## PbZrO3 in Cmcm, +2.4% uniaxial strain along [100], other dimensions held
GGA-PBEsol results
E_strained − E_unstrained: 6.304 meV per atom
uniaxial tensile stress (negative in compression): 6.128 GPa

## ordered Hf0.5Zr0.5Se2 in P21/m, -2% [100] uniaxial strain
r²SCAN results
E_strained − E_unstrained: 2.498 meV per atom
uniaxial tensile stress (negative in compression): -1.671 GPa

## PdAuSn8 in C222
WC results
remark: doubtful
DOS within ~0.2 eV of EF: 0.435 states/eV per atom

## MoSSe, two-dimensional structure, biaxial strain ε∥ = -1%
GGA-PBEsol results
E_strained − E_unstrained: 3.238 meV per atom
mean in-plane 2D stress (positive = tensile): -1.656 N/m

## silicon(IV) oxide in Pna21, +3.6% [010] uniaxial strain
GGA-PBEsol results
volume per atom: 15.8 Å3/atom
observed: unstrained SiO2 (P3221): volume 12.55 Å³/atom (diffraction)

## MnCdTe2 in R3m, under 2 GPa
GGA-PBEsol results
remark: not the ground state
maximum spin magnetic moment on a single atom: 4.225 Bohr magnetons

## CrTiCN in Pm
GGA-PBEsol results
volume per atom: 9.0 Å3/atom

## CoCu in R-3m
revPBE results
DOS within ~0.2 eV of EF: 0.895 states/eV per atom
average Fermi velocity: 3.660 10⁵ m/s
spin polarization near the Fermi level: -63.71 %
maximum spin magnetic moment on a single atom: 1.720 Bohr magnetons

## L10 TiGa in P4/mmm, -1.2% biaxial strain in the (001) plane
PET-MAD-S 1.6 (machine-learned potential) results
softest optical mode frequency at q = 0 (negative if unstable): 199.0 1/cm

## Nb3MoS5Se3 in Pm
PBE+D3(BJ) results
density: 5.564 g/cc
avg. NN distance rNN: 2.474 angstrom
cell length a: 5.733 angstrom
cell length b: 3.309 angstrom
unit-cell parameter c: 12.14 angstrom
lattice angle β of the conventional cell: 90.21 degrees

## W3MoSe8 in Imm2, +1% biaxial strain in the (001) plane, other dimensions held
PBE+D3(BJ) results
directionally averaged hole effective mass (harmonic mean): 0.885 m₀
E_strained − E_unstrained: 1.566 meV per atom
mean in-plane stress σ∥ (positive = tensile): 1.345 GPa

## YTaO2S2 in R-3m
SevenNet-0 (machine-learned potential) results
volume per atom: 16.1 Å3/atom